DFT results

r2SCAN meta-GGA run on trigonal Y23Ir20 (space group P-3m1) finished: bulk modulus B_0 = 112 GPa
DFT (PBEsol) run on CsBaAu3 (space group Cmcm) finished: bulk modulus B_0 = 21 GPa
DFT (PBEsol) run on trigonal RuSn4Te2 (space group P-3m1) finished: bulk modulus B_0 = 49 GPa
r2SCAN meta-GGA run on rhombohedral Ni4VO8 (space group R3m) finished: bulk modulus B_0 = 122 GPa
r²SCAN+rVV10 run on ScCr5Te9 (space group P-3) finished: bulk modulus B_0 = 48 GPa
r2SCAN meta-GGA run on triclinic ErMo15C8 (space group P1) finished: bulk modulus B_0 = 284 GPa
r²SCAN+rVV10 run on Li6Ag4Cd2In7AsSe4S16 (space group I-4) finished: bulk modulus B_0 = 46 GPa
r2SCAN meta-GGA run on trigonal MgNi2Au13CdIn (space group P3) finished: bulk modulus B_0 = 139 GPa
r2SCAN meta-GGA run on orthorhombic ZrO2 (zirconium oxide) (space group Pnma) finished: bulk modulus B_0 = 83 GPa [experimental value: ZrO2 (P21/c): bulk modulus 187 GPa (single crystal, average of single-crystal elastic constants from Brillouin scattering)]
r²SCAN+rVV10 run on cubic YSc3Rh4Te4 (space group P-43m) finished: bulk modulus B_0 = 120 GPa
r2SCAN meta-GGA run on cubic Er3Cu3Sb4 (space group I-43d) finished: bulk modulus B_0 = 86 GPa
r2SCAN meta-GGA run on Mo19N27 (space group P31m) finished: bulk modulus B_0 = 333 GPa
r²SCAN+rVV10 run on tetragonal ordered Mg0.25Hg0.5Zn0.25Se (space group I-4) finished: bulk modulus B_0 = 56 GPa
r2SCAN meta-GGA run on Ca4LaPd15 (space group P4/mmm) finished: bulk modulus B_0 = 111 GPa
DFT (PBEsol) run on monoclinic Ti2TaAuHgC2 (space group P2/m) finished: bulk modulus B_0 = 173 GPa
r2SCAN meta-GGA run on orthorhombic MnFeCo2Si6 (space group Immm) finished: bulk modulus B_0 = 200 GPa
r2SCAN meta-GGA run on Cs2TiGeO5 (space group R3) finished: bulk modulus B_0 = 29 GPa
r2SCAN meta-GGA run on tetragonal AlTi6O3 (space group I4mm) finished: bulk modulus B_0 = 163 GPa
r2SCAN meta-GGA run on OsSi2P4 (space group Cc) finished: bulk modulus B_0 = 153 GPa
r2SCAN meta-GGA run on monoclinic LiSrLaMg3N4 (space group C2/m) finished: bulk modulus B_0 = 108 GPa
r²SCAN+rVV10 run on orthorhombic Ba2SnSe3F2 (space group Pnma) finished: bulk modulus B_0 = 43 GPa
r²SCAN+rVV10 run on orthorhombic AgTaMo2S6 (space group Cmc21) finished: bulk modulus B_0 = 68 GPa
r2SCAN meta-GGA run on monoclinic La2Ce4O11 (space group C2/m) finished: bulk modulus B_0 = 154 GPa
r2SCAN meta-GGA run on Ho2AlGe2 (space group Immm) finished: bulk modulus B_0 = 89 GPa
r2SCAN meta-GGA run on tetragonal Si2BP (space group I-42d) finished: bulk modulus B_0 = 126 GPa
r2SCAN meta-GGA run on tetragonal Ca3Ga2Te2O12 (space group I41/acd) finished: bulk modulus B_0 = 97 GPa
r²SCAN+rVV10 run on CaY7Si8Te24 (space group R3) finished: bulk modulus B_0 = 24 GPa
DFT-LDA run on orthorhombic TaGe2 (tantalum digermanide) (space group Pnma) finished: bulk modulus B_0 = 164 GPa
r2SCAN meta-GGA run on monoclinic LiSb3O8 (space group P21/c) finished: bulk modulus B_0 = 152 GPa
DFT (PBEsol) run on rhombohedral HgIn14Se14 (space group R3) finished: bulk modulus B_0 = 13 GPa
r2SCAN meta-GGA run on cubic Cs2SiF6 (caesium hexafluorosilicate) (space group Fm-3m) finished: bulk modulus B_0 = 20 GPa
r²SCAN+U+rVV10 run on monoclinic CuGeO3 (copper metagermanate) (space group C2/m) finished: bulk modulus B_0 = 90 GPa [experimental value: CuGeO3 (Pmma): bulk modulus 40 GPa (energy-dispersive synchrotron X-ray diffraction)]